Computed values

HISS predicts that orthorhombic Mg1 Ru1 Sn1 (Pmmm, orthorhombic) has a calculated band gap of 0.0 eV.
BEEF-vdW predicts that RbKBi2F8 (C2/m) has a calculated band gap of 4.8 eV.
PBEsol gives orthorhombic H1 Rb1 S1 (Cmcm, orthorhombic) (+1% equibiaxial strain in (001)) a calculated band gap of 2.9 eV.
HSE06 predicts that Ba2LaNbO6 (R-3) (-1.6% biaxial strain in the (0001) plane) has a calculated band gap of 4.7 eV.
SCAN0 gives trigonal Ge2 Se5 Sn4 Te1 (P3m1, trigonal) a calculated band gap of 1.1 eV.
HSE06 gives Pb2CdS3 (Immm) (+1.5% biaxial strain in the (001) plane) a calculated band gap of 1.2 eV.
HSE06 gives Al6AsPS4 (C2/m) (on the lattice of Sc6AsPS4) a calculated band gap of 0.0 eV.
r2SCAN+SOC gives Ga2SeTe2 (Cc) a calculated band gap of 1.4 eV. Experiment gives Ga2SeTe2 (defect zincblende with ordered vacancy planes, F-43m) a band gap of 1.22 eV (optical transmission and reflectance).
HSEsol predicts that γ-TiAl (P4/mmm, tetragonal) has a calculated band gap of 0.0 eV. Experiment gives TiAl (phase not stated) a band gap of 0 eV (metallic, no gap).
DD-r2SCANH predicts that monoclinic Mg1 Te1 (Cm, monoclinic) has a calculated band gap of 4.0 eV. Experiment gives Mg1 Te1 (phase not stated) a band gap of 3.6 eV.
r2SCAN gives orthorhombic Co1 Nb2 Ti1 (Imm2, orthorhombic) a calculated band gap of 0.0 eV.
PBEsol predicts that trigonal S2 Te1 Y2 (P-3m1, trigonal) has a calculated band gap of 1.5 eV.
r2SCAN predicts that cubic Ga1 Mn1 (P213, cubic) (P = 10 GPa) has a calculated band gap of 0.0 eV.
M06-SX gives tetragonal Cs1 K1 Li2 Se2 (P4mm, tetragonal) a calculated band gap of 3.2 eV.
HSE06 predicts that trigonal B2 Br2 O3 Sn1 (P31m, trigonal) has a calculated band gap of 1.2 eV.
PBEsol gives tetragonal As4 Ge2 Mg1 Zn1 (I-4, tetragonal) a calculated band gap of 0.3 eV.
optB88-vdW predicts that PbSiCSn (P3m1) has a calculated band gap of 0.0 eV.
r2SCAN predicts that monoclinic Al2 Cu2 S2 Se1 Te1 (Cm, monoclinic) has a calculated band gap of 0.5 eV.
mTASK gives cubic Ir1 Si1 Ta1 (F-43m, cubic) a calculated band gap of 1.2 eV.
DD-r2SCANH gives h-MgO (P63/mmc) a calculated band gap of 6.9 eV. As measured, MgO (phase not stated) has a band gap of 7.8 eV (bulk value, approximate).
HSE06+D3(BJ) predicts that monoclinic Mo1 S1 Se1 (Cm, monoclinic) (+2.25% equibiaxial strain in (100)) has a calculated band gap of 1.0 eV. When Mo1 S1 Se1 (P3m1) is measured, the band gap is 1.96 eV (film, 1 layer, 13 K, scanning tunnelling spectroscopy).
DD-RSH-CAM gives tetragonal Ag2 Ra1 S4 Si1 (I-42m, tetragonal) a calculated band gap of 2.6 eV.
MS2 predicts that tetragonal Al2 Ga1 P2 Sb1 (I-4m2, tetragonal) (+3% equibiaxial strain in (001)) has a calculated band gap of 1.2 eV.
HSE12 predicts that In2Al5As4Sb3 (R3m) has a calculated band gap of 0.6 eV.